Crystal & Symmetry & System & Method & Volume [Å³ per atom] & expt. \\
\hline
copper iron chromium sulfide (Cu$_5$Fe$_3$Cr$_2$S$_{10}$) & P1, triclinic & - & r2SCAN & 17.5 & - \\
praseodymium aluminum silicide (PrAlSi) & I4$_1$md, tetragonal & treated as non-magnetic & PBE & 22.1 & - \\
manganese iron cobalt boride (Mn$_2$Fe$_8$Co$_7$B$_2$) & Cmmm, orthorhombic & - & PBE & 10.8 & - \\
CuAlSnSe4 & I-4 & - & HSEsol & 24.1 & - \\
iron vanadium oxide (FeVO$_3$) & C2/m, monoclinic & - & r2SCAN+rVV10 & 10.1 & - \\
potassium iridium selenide (KIrSe$_2$) & R-3m, rhombohedral & - & PBE & 23.5 & - \\
GaCoCr₄Si₂ & I4/mcm & - & r2SCAN & 12.9 & - \\
V-Fe-Be compound VFe$_2$Be & Fm-3m, cubic & - & r2SCAN & 10.2 & - \\
As2O3 & Pc & - & r2SCAN+D4 & 16.0 & As2O3 (P21/c): volume 15.41 Å³/atom (diffraction) \\
Cs2KBiBr6 & I4/m & - & r2SCAN+rVV10 & 39.7 & - \\
yttrium protactinium boride (YPaB$_8$) & Cmmm, orthorhombic & - & r2SCAN & 10.1 & - \\
hafnium tin oxide (HfSn$_2$O$_6$) & P-31m, trigonal & - & r2SCAN & 12.1 & - \\
BaCa2Br6 & Pbcn & - & r2SCAN+rVV10 & 33.8 & - \\
CeCoGe2 & Cmcm & - & r2SCAN & 18.5 & - \\
KMnCrSe2 & I-4m2 & - & r2SCAN & 23.8 & - \\
calcium molybdenum oxide (Ca$_2$MoO$_4$) & C2/m, monoclinic & - & r2SCAN+U & 14.7 & - \\
Na$_3$Mn$_2$Cl$_5$F$_2$ & C2/m, monoclinic & - & r2SCAN+U & 21.4 & - \\
silver yttrium telluride (AgYTe$_2$) & P-3m1, trigonal & - & r2SCAN+rVV10 & 28.4 & - \\
EuCO3 & R-3c & - & r2SCAN & 14.3 & - \\
SrGe$_3$Br$_5$ & P-3m1, trigonal & - & r2SCAN+rVV10 & 32.2 & - \\
UOTe & P4/nmm, tetragonal & - & PBE & 22.3 & volume 20.12 Å³/atom (diffraction) \\
bismuth oxide (BiO$_2$) & C2/c, monoclinic & - & r2SCAN & 14.3 & volume 13.98 Å³/atom (diffraction) \\
bismuth cobalt manganese oxide (Bi$_2$CoMnO$_6$) & R3, rhombohedral & - & r2SCAN+U & 12.1 & - \\
cesium niobium selenide (CsNbSe$_3$) & P6$_3$mc, hexagonal & - & HSEsol & 30.0 & - \\
lithium manganese oxide (Li$_5$Mn$_3$O$_8$) & P2/m, monoclinic & - & r2SCAN+U & 8.5 & - \\
NaWN2 & P63/mmc & - & r2SCAN & 11.0 & - \\
OsAl3 & P42/mnm & - & PBE & 17.9 & - \\
cesium thallium mercury fluoride (CsTlHgF$_6$) & Pmmm, orthorhombic & treated as non-magnetic & r2SCAN+rVV10 & 21.2 & - \\
barium lead bismuth oxide (Ba$_4$PbBi$_3$O$_{12}$) & R-3, rhombohedral & - & r2SCAN & 16.4 & - \\
sodium iron oxide (NaFeO$_3$) & R-3, rhombohedral & - & PBEsol & 10.9 & - \\
ScAuGe & P63/mmc & - & PBE & 19.1 & ScAuGe (P63mc): volume 18.34 Å³/atom (diffraction) \\
radium scandium niobium oxide (Ra$_2$ScNbO$_6$) & R-3m, rhombohedral & - & r2SCAN & 15.4 & - \\